AgGaCl$_4$ (C2/m); MACE-MPA-0+D3(BJ) (machine-learned potential) (remark: without LO-TO splitting); maximum zone-center phonon frequency (no LO-TO splitting): 288 cm^-1
SiS$_2$ (P2$_1$/c); PBE+D3(BJ) (remark: without LO-TO splitting); maximum zone-center phonon frequency (no LO-TO splitting): 591 cm^-1; vs experiment: SiS2 (bulk chain structure of edge-sharing tetrahedra, Ibam): highest zone-centre phonon = 630 cm⁻¹ (Raman)
La2ScAl3O9 (P-3m1); PBE (remark: without LO-TO splitting); maximum zone-center phonon frequency (no LO-TO splitting): 799 cm^-1
SnGeO$_4$ (Cmmm), shear strain of +1.5% between the [010] and [001] directions; PBE (remark: without LO-TO splitting); maximum zone-center phonon frequency (no LO-TO splitting): 744 cm^-1
CuAlBr$_4$ (Cmmm); PET-OMAD-S+D3(BJ) (machine-learned potential) (remark: without LO-TO splitting); maximum zone-center phonon frequency (no LO-TO splitting): 340 cm^-1
Ga$_2$TeSe (P$\bar{3}$m1), -1.2% axial strain in the [0001] direction; PBE+D3(BJ) (remark: without LO-TO splitting); maximum zone-center phonon frequency (no LO-TO splitting): 295 cm^-1
Ga$_2$PSb (R3m), at the lattice parameters of In$_2$PSb; PBEsol (remark: without LO-TO splitting); maximum zone-center phonon frequency (no LO-TO splitting): 265 cm^-1
ZrPtS$_4$ (P2/m); PBE+D3(BJ) (remark: without LO-TO splitting); maximum zone-center phonon frequency (no LO-TO splitting): 341 cm^-1
Cd7S5Se2 (R3m); Stillinger-Weber (force field) (remark: without LO-TO splitting); maximum zone-center phonon frequency (no LO-TO splitting): 377 cm^-1
HfTa$_2$C$_3$ (I4/mmm); MACE-MPA-0 (machine-learned potential) (remark: without LO-TO splitting); maximum zone-center phonon frequency (no LO-TO splitting): 640 cm^-1
ZnSe (F$\bar{4}$3m), at the lattice parameters of ZnS; PET-MAD-S 1.6 (machine-learned potential) (remark: without LO-TO splitting); maximum zone-center phonon frequency (no LO-TO splitting): 266 cm^-1; vs experiment: unstrained ZnSe (zinc blende, F-43m): highest zone-centre phonon = 205 cm⁻¹ (powder, 300 K, Raman scattering)
GeSnSSe (R3m); SevenNet-l3i5 (machine-learned potential) (remark: without LO-TO splitting); maximum zone-center phonon frequency (no LO-TO splitting): 233 cm^-1
GeSi$_7$ (P$\bar{4}$3m), -1.2% (001) biaxial strain; Tersoff (force field) (remark: without LO-TO splitting); maximum zone-center phonon frequency (no LO-TO splitting): 537 cm^-1
BaSrAl$_8$ (Cmmm), +0.8% axial strain in the [100] direction; SevenNet-0 (machine-learned potential) (remark: without LO-TO splitting); maximum zone-center phonon frequency (no LO-TO splitting): 295 cm^-1
GeSnO$_3$ (Amm2), pressurized to 5 GPa; PBE (remark: without LO-TO splitting); maximum zone-center phonon frequency (no LO-TO splitting): 717 cm^-1
BaPt$_2$Te$_3$ (P4$_1$2$_1$2); SevenNet-l3i5 (machine-learned potential) (remark: without LO-TO splitting); maximum zone-center phonon frequency (no LO-TO splitting): 211 cm^-1
GeSSe, nanosheet, biaxial in-plane strain ε = +2%; MACE-MPA-0 (machine-learned potential) (remark: without LO-TO splitting); maximum zone-center phonon frequency (no LO-TO splitting): 292 cm^-1
WS$_2$, nanosheet, uniaxially strained by +0.5% along a shortest lattice vector; MACE-MPA-0 (machine-learned potential) (remark: without LO-TO splitting); maximum zone-center phonon frequency (no LO-TO splitting): 420 cm^-1
Mg$_2$GeO$_4$ (P$\bar{3}$m1); rigid-ion Morse (force field) (remark: without LO-TO splitting); maximum zone-center phonon frequency (no LO-TO splitting): 883 cm^-1; vs experiment: Mg2GeO4 (Fd-3m): highest zone-centre phonon = 777 cm⁻¹ (powder, Raman)
SnSi$_5$C$_4$Ge$_2$ (Pmm2); GFN1-xTB (tight binding) (remark: without LO-TO splitting); maximum zone-center phonon frequency (no LO-TO splitting): 703 cm^-1
LaZn (Pm$\bar{3}$m); PBEsol (remark: without LO-TO splitting); maximum zone-center phonon frequency (no LO-TO splitting): 123 cm^-1
GaAl$_3$N$_4$ (P$\bar{4}$m2), -2.4% (110) biaxial strain; PBEsol (remark: without LO-TO splitting); maximum zone-center phonon frequency (no LO-TO splitting): 824 cm^-1
L10 NiFe (P4/mmm); LDA (remark: without LO-TO splitting); maximum zone-center phonon frequency (no LO-TO splitting): 301 cm^-1
K$_2$AgBiSb$_2$ (P$\bar{4}$m2); PET-MAD-S 1.6 (machine-learned potential) (remark: doubtful: it relaxed to a cell whose proportions differ from the given one's by over 8%; without LO-TO splitting); maximum zone-center phonon frequency (no LO-TO splitting): 126 cm^-1